Ti2TaMoNb2C6 (space group C2), -0.5% biaxial strain in the (001) plane / DFT-HSE06 / volume 10 Å³ per atom
W2OF8 (space group C2/m) / rVV10 / volume 16 Å³ per atom
YRuGe3 (space group I4mm) / DFT-PBEsol / volume 19 Å³ per atom
SrPdAu4 (space group F-43m) / SevenNet-0 (machine-learned potential) / volume 21 Å³ per atom
BaAl2SiSe6 (space group P1), +2.4% biaxial strain in the (010) plane / DFT-PBEsol / volume 27 Å³ per atom
Ti3Mo3Ge2Si (space group P-62m), -2% uniaxial strain along [0001] / LAK / volume 16 Å³ per atom
beta-zirconium molybdate, -2.25% uniaxial strain along [001] / PET-OMAD-S (machine-learned potential) / volume 13 Å³ per atom [experiment: unstrained ZrMo2O8 (C2/c): volume 13.00 Å³/atom (diffraction)]
LuNbSe4 (space group C2/c) / DFT-PBEsol / volume 23 Å³ per atom